First-principles data

Within rev-vdW-DF2, 1T-vanadium disulfide (lattice fixed to that of TiS$_2$) is found to have an elastic stiffness coefficient c$_{12}$ of 0.07 GPa, an elastic stiffness coefficient c$_{13}$ of 7.45 GPa, an elastic stiffness coefficient c$_{33}$ of 24.93 GPa, an elastic stiffness coefficient c$_{44}$ of 15.96 GPa, a maximum atom-resolved spin moment of 1.022 μB and a ν$_{VRH}$ of 0.108. Ru$_2$FeV (space group Fm$\bar{3}$m) was studied in PBEsol, where its elastic stiffness coefficient c$_{12}$ equals 199.6 GPa, its elastic stiffness coefficient c$_{44}$ equals 132.6 GPa, its maximum atom-resolved spin moment equals 2.917 μB, its ν$_{VRH}$ equals 0.312, its polycrystalline P-wave velocity equals 6.324 km/s and its polycrystalline transverse sound velocity equals 3.303 km/s. When Ni (Fm-3m) is measured, the C12 is 147.3 GPa (cubic, single crystal, 298 K), the C44 is 123.5 GPa (fcc, single crystal, 300 K), the ordered moment is 0.6 μB (fcc, for Ni, 0 K, neutron diffraction), the Poisson's ratio is 0.32 (fcc, polycrystal), the longitudinal speed of sound is 5.6 km/s (approximate) and the transverse speed of sound is 2990 m/s (polycrystal, unmagnetized). Within PBEsol, Ni (space group Fm-3m) is found to have an elastic stiffness coefficient c$_{12}$ of 183.0 GPa, an elastic stiffness coefficient c$_{44}$ of 152.7 GPa, a maximum atom-resolved spin moment of 0.701 μB, a ν$_{VRH}$ of 0.292, a polycrystalline P-wave velocity of 6.314 km/s and a polycrystalline transverse sound velocity of 3.421 km/s. As measured, FeBr2 (P-3m1) has an ordered moment of 4.4 μB (hexagonal, for Fe, neutron diffraction). CdI2-type iron(II) bromide was studied in rev-vdW-DF2, where its elastic stiffness coefficient c$_{12}$ equals 18.32 GPa, its elastic stiffness coefficient c$_{13}$ equals 9.89 GPa, its elastic stiffness coefficient c$_{33}$ equals 28.18 GPa, its elastic stiffness coefficient c$_{44}$ equals 6.29 GPa, its maximum atom-resolved spin moment equals 3.452 μB and its ν$_{VRH}$ equals 0.273. VCr2Sn (space group Fm-3m) was studied in r²SCAN (remark: doubtful), where its elastic stiffness coefficient c$_{12}$ equals 75.11 GPa, its elastic stiffness coefficient c$_{44}$ equals 107.4 GPa, its maximum atom-resolved spin moment equals 2.577 μB, its ν$_{VRH}$ equals 0.202, its polycrystalline P-wave velocity equals 5.673 km/s and its polycrystalline transverse sound velocity equals 3.466 km/s. As measured, Co (Fm-3m) has a C12 of 160 GPa (298 K), a C44 of 92 GPa (298 K) and a Poisson's ratio of 0.337 (β (fcc), 298 K). As measured, Co (P63/mmc) has a transverse speed of sound of 3000 m/s. As measured, Co (cubic close-packed (fcc), nanocrystalline, Fm-3m) has an ordered moment of 1.8 μB (film, 21.6 nm, for Co, 300 K, SQUID magnetometry). As measured, Co (hcp, P63/mmc) has a longitudinal speed of sound of 5798 m/s (polycrystal). cobalt (Co) (space group Fm$\bar{3}$m) was studied in PBEsol, where its elastic stiffness coefficient c$_{12}$ equals 200.9 GPa, its elastic stiffness coefficient c$_{44}$ equals 170.2 GPa, its maximum atom-resolved spin moment equals 1.657 μB, its ν$_{VRH}$ equals 0.291, its polycrystalline P-wave velocity equals 6.605 km/s and its polycrystalline transverse sound velocity equals 3.584 km/s. Experimentally, CrN (Fm-3m) has an ordered moment of 2.4 μB (for Cr, in the orthorhombic phase below the Néel point, by neutron diffraction). Experimentally, CrN (Fm-3m) has a Poisson's ratio of 0.22 (film). Within PBEsol, B1 chromium nitride (remark: not the ground state) is found to have an elastic stiffness coefficient c$_{12}$ of 105.7 GPa, an elastic stiffness coefficient c$_{44}$ of 68.90 GPa, a maximum atom-resolved spin moment of 1.737 μB, a ν$_{VRH}$ of 0.303, a polycrystalline P-wave velocity of 7.362 km/s and a polycrystalline transverse sound velocity of 3.917 km/s. HfCrC$_2$ (space group P4/mmm) was studied in r²SCAN (remark: not the ground state), where its elastic stiffness coefficient c$_{12}$ equals 130.1 GPa, its elastic stiffness coefficient c$_{13}$ equals 100.7 GPa, its elastic stiffness coefficient c$_{33}$ equals 474.4 GPa, its elastic stiffness coefficient c$_{44}$ equals 145.6 GPa, its maximum atom-resolved spin moment equals 2.432 μB and its ν$_{VRH}$ equals 0.278. In experiments on Fe (Im-3m), the C12 is 136 GPa (bcc, single crystal, 300 K, adiabatic), the C44 is 118 GPa (single crystal, 300 K), the ordered moment is 2.18 μB (for Fe, net of 3d and 4s parts, neutron diffraction), the Poisson's ratio is 0.28 (α, 293 K), the longitudinal speed of sound is 5950 m/s (298 K, electrolytic iron) and the transverse speed of sound is 3.2 km/s. Within rev-vdW-DF2, bcc iron (space group Im$\bar{3}$m) is found to have an elastic stiffness coefficient c$_{12}$ of 164.0 GPa, an elastic stiffness coefficient c$_{44}$ of 114.6 GPa, a maximum atom-resolved spin moment of 2.114 μB, a ν$_{VRH}$ of 0.305, a polycrystalline P-wave velocity of 6.367 km/s and a polycrystalline transverse sound velocity of 3.375 km/s. MoFe$_2$Al (space group Fm$\bar{3}$m) was studied in PBE (remark: not the ground state), where its elastic stiffness coefficient c$_{12}$ equals 210.9 GPa, its elastic stiffness coefficient c$_{44}$ equals 116.4 GPa, its maximum atom-resolved spin moment equals 0.477 μB and its ν$_{VRH}$ equals 0.378. As measured, CoH (Fm-3m) has an ordered moment of 1.3 μB (powder, for Co). Within r²SCAN, rock-salt cobalt monohydride is found to have an elastic stiffness coefficient c$_{12}$ of 140.0 GPa, an elastic stiffness coefficient c$_{44}$ of 128.2 GPa, a maximum atom-resolved spin moment of 1.553 μB, a ν$_{VRH}$ of 0.262, a polycrystalline P-wave velocity of 6.924 km/s and a polycrystalline transverse sound velocity of 3.933 km/s. ReNiBi (space group F$\bar{4}$3m) was studied in RPBE, where its elastic stiffness coefficient c$_{12}$ equals 88.16 GPa, its elastic stiffness coefficient c$_{44}$ equals 15.92 GPa, its maximum atom-resolved spin moment equals 2.485 μB, its ν$_{VRH}$ equals 0.405, its polycrystalline P-wave velocity equals 3.382 km/s and its polycrystalline transverse sound velocity equals 1.351 km/s.